DFT results

TiHfSe4 (P-3m1), Al substituting for Hf, 1 in 4 by rev-vdW-DF2 → lattice parameter a 3.616 Å, unit-cell edge length c 12.08 Å, average nearest-neighbor distance at the 6-coordinate dopant site 2.582 Å, change in cell volume per atom -1.263 %
Ge4SSe2Te (Pm) by rev-vdW-DF2 → lattice parameter a 4.458 Å, b 3.915 Å, unit-cell edge length c 11.08 Å
rhombohedral PbS₂Zn (R3m, rhombohedral), fluorine dopant on a sulfur site (3-fold site), 1 in every 14 substituted by r²SCAN+rVV10 → lattice parameter a 3.805 Å, unit-cell edge length c 22.37 Å, average nearest-neighbor distance at the 3-coordinate dopant site 2.225 Å, change in cell volume per atom -1.400 %
NiH (Fm-3m) by DFT-r2SCAN → lattice parameter a 3.681 Å, D_calc 7.949 g/cm3, ⟨dNN⟩ 1.841 Å, minimum distance between any two atoms 1.841 Å [experiment: a = 3.732 Å (powder, 100 K, X-ray diffraction)]
trigonal AlAsInP (P3m1, trigonal) by DFT-r2SCAN → lattice parameter a 4.081 Å, unit-cell edge length c 20.20 Å
hexagonal Ag₃Au (P-6m2, hexagonal) by DFT-PBEsol → lattice parameter a 2.855 Å, unit-cell edge length c 9.471 Å
hausmannite (Mn₃O₄) by DFT-PBE (remark: not the ground state) → lattice parameter a 5.814 Å, unit-cell edge length c 9.639 Å [experiment: a = 5.75, c = 9.42 Å (tetragonal)]
tetragonal CuO₂Sn (P4mm, tetragonal), lithium dopant on a copper site, 1 in every 8 substituted by PBE+D3(BJ) → lattice parameter a 3.877 Å, unit-cell edge length c 3.919 Å, average nearest-neighbor distance at the 4-coordinate dopant site 2.034 Å, change in cell volume per atom -2.118 %
tetragonal EuPd₂Si₂ (I4/mmm, tetragonal) by DFT-PBEsol → lattice parameter a 4.163 Å, unit-cell edge length c 9.950 Å, D_calc 8.108 g/cm3, ⟨dNN⟩ 2.569 Å, minimum distance between any two atoms 2.383 Å [experiment: a = 4.16 Å (50 K)]
scheelite-type GeO₄Zr by DFT-PBEsol → lattice parameter a 4.868 Å, unit-cell edge length c 10.54 Å, D_calc 6.059 g/cm3, ⟨dNN⟩ 1.840 Å, minimum distance between any two atoms 1.781 Å [experiment: a = 4.866, c = 10.55 Å (X-ray diffraction)]
cubic Co₃Fe₅ (Im-3m, cubic), nickel dopant on a cobalt site, 1 in every 12 substituted by DFT-PBEsol → lattice parameter a 5.605 Å, average nearest-neighbor distance at the 8-coordinate dopant site 2.441 Å, change in cell volume per atom 0.108 %
TaNbN (Cm), Sn substituting for Nb (site 2 of 2), 16.7% Sn by DFT-PBEsol → lattice parameter a 5.328 Å, b 9.180 Å, unit-cell edge length c 4.949 Å, average nearest-neighbor distance at the 3-coordinate dopant site 2.453 Å, change in cell volume per atom 2.229 %